We ran GGA-PBE on zinc blende aluminium arsenide [F-43m] (+2.4% uniaxial deformation along [001]) and found that its calculated band gap is 1.4 eV. Experiment gives unstrained AlAs (F-43m) a band gap of 2.16 eV.
We ran SevenNet-0 (machine-learned potential) on SrAg₄AsBi [R3m] and found that its formation energy is -0.3 eV per atom.
We ran GGA-PBEsol on K₂TaSbO₆ [P4/mmm] (+3% uniaxial deformation along [110]) and found that its volume is 13 Å³ per atom.
We ran LDA on Ag₃Cu₃Sn₂ [Amm2] (-0.8% isotropic strain within the (001) plane) and found that its density of states within about 0.2 eV of the Fermi level is 0.259 states/eV per atom.
When AlB₂Sb₃ [Fmm2] is calculated with rev-vdW-DF2, the volume is 25 Å³ per atom.
When TiCrCN [P4/mmm] is calculated with GGA-PBE (remark: not the ground state), the density of states within about 0.2 eV of the Fermi level is 0.571 states/eV per atom, the mean Fermi velocity is 3.029 10⁵ m/s, the spin polarisation near the Fermi level is 53.70 %, the shear modulus (Hill average) is 172.9 GPa, the Young's modulus (Hill average) is 419.0 GPa and the elastic constant C11 is 468.5 GPa.
When TiTaNbC₃ [I4mm] is calculated with LDA, the formation energy is -0.8 eV per atom.
We ran GGA-PBEsol on cubic perovskite PbMoO₃ and found that its bulk modulus is 208 GPa.
We ran GGA-PBE on Sc₅Ga₂N₇ [C2/m] and found that its electron effective mass is 0.34 electron masses.
When Ca₂SnTiO₆ [P4/mmm] is calculated with rigid-ion Morse (force field), the lowest optical phonon at the zone centre (negative if imaginary) is 72.53 cm⁻¹.
When HfZrS4 [P-3m1] (+4.5% biaxial strain in the (0001) plane) is calculated with GW (G₀W₀@PBE), the calculated smallest direct gap is 2.161 eV.
We ran r²SCAN on Pt₆GeSi₂ [P-6] (+1.5% isotropic strain within the (0001) plane) and found that its volume is 15 Å³ per atom.
We ran CHGNet 0.3.0+D3(BJ) (machine-learned potential) on antimony tritelluride [R-3m] (6 GPa) (remark: doubtful: it relaxed to a cell whose proportions differ from the given one's by over 8%) and found that its volume is 28 Å³ per atom. In the lab, Sb2Te3 (R-3m) at ambient pressure shows a volume of 31.97 Å³/atom (302 K, diffraction).
We ran GGA-PBE on a two-dimensional (2D) nanosheet of InGaSSe (+0.5% in-plane biaxial strain) (remark: doubtful) and found that its ionization energy is 6.1 eV.
We ran MACE-MPA-0 (machine-learned potential) on germanium carbide [Cm] and found that its formation energy is 0.7 eV per atom.
When Cs₂Sn₄Cl₅Br₅ [Cm] is calculated with PET-OMAD-S (machine-learned potential), the lowest optical phonon at the zone centre (negative if imaginary) is 16.13 cm⁻¹.
We ran GGA-PBEsol on LaB2 [I4/mmm] and found that its volume is 18 Å³ per atom.
We ran r²SCAN on rock salt magnesium telluride (+1.5% isotropic strain within the (001) plane) and found that its volume is 27 Å³ per atom. Measurements on unstrained MgTe (P63mc) find a volume of 32.42 Å³/atom (diffraction).
We ran GGA-PBEsol on BaMgC₂O₆ [R-3c] (8 GPa) and found that its hole mass (harmonic mean over directions) is 2.345 m_e.
When CuCo₂ [P-3m1] is calculated with r²SCAN, the density of states within about 0.2 eV of the Fermi level is 0.532 states/eV per atom, the mean Fermi velocity is 5.017 10⁵ m/s, the spin polarisation near the Fermi level is -50.39 % and the largest spin moment on one atom is 1.805 μB.
When Pt4S3Se5 [P3m1] is calculated with LDA (remark: doubtful: it includes the strain energy of another functional's geometry), the formation energy is -0.5 eV per atom.
When TiV3O8 [P2/m] is calculated with rVV10, the density of states within about 0.4 eV of the Fermi level is 0.483 states/eV per atom, the spin polarisation near the Fermi level is 88.81 % and the largest spin moment on one atom is 0.928 μB.
We ran PET-OMAD-S (machine-learned potential) on SbBN₂ [R3m] ((0001) plane strained biaxially by -2.4%, remaining dimensions unchanged) and found that its energy relative to the unstrained cell is 21.61 meV/atom and its mean in-plane stress, positive in tension is -14.36 GPa.
We ran GGA-PBE on CoCu₂Au₃In₆ [P2/m] and found that its lattice constant a is 5.474 Å, its lattice constant b is 9.341 Å, its lattice constant c is 5.618 Å, its density is 9.608 g/cm³, its mean distance to the nearest neighbour is 2.732 Å and its β of the conventional cell is 118.1 °.
When RuNbN₂ [P2/m] (constrained to the TaNbN₂ lattice) is calculated with r²SCAN, the density of states within about 0.4 eV of the Fermi level is 0.512 states/eV per atom.
When ZrTi₂N₃ [Immm] (-1% uniaxial deformation along [010]) is calculated with GGA-PBE, the lattice constant a is 3.099 Å, the lattice constant b is 4.353 Å, the lattice constant c is 9.306 Å, the density is 6.056 g/cm³, the mean distance to the nearest neighbour is 2.137 Å and the shortest distance from Ti to its first shell of neighbours is 2.118 Å.
When CoCu [P-6m2] is calculated with PET-OMat-S (machine-learned potential), the bulk modulus is 171 GPa.
When LaCuO2 [P3m1] is calculated with LDA (VWN), the density of states at the Fermi level is 0.181 states/eV per atom and the mean Fermi velocity is 1.666 10⁵ m/s.
We ran PBE+D3(BJ) on WReS₂Se₂ [P3m1] and found that its volume is 18 Å³ per atom.
When K₂TaNbO₆ [C2] is calculated with r²SCAN, the density is 4.695 g/cm³, the mean distance to the nearest neighbour is 2.101 Å, the lattice constant a is 5.278 Å, the lattice constant b is 9.686 Å, the lattice constant c is 6.302 Å and the β of the conventional cell is 100.3 °.
When AuYS₂ [P3m1] is calculated with r²SCAN, the calculated band gap is 0.2 eV.
When W₇Nb [P-4m2] (+1.6% uniaxial deformation along [100]) is calculated with PET-OMat-S (machine-learned potential), the volume is 17 Å³ per atom.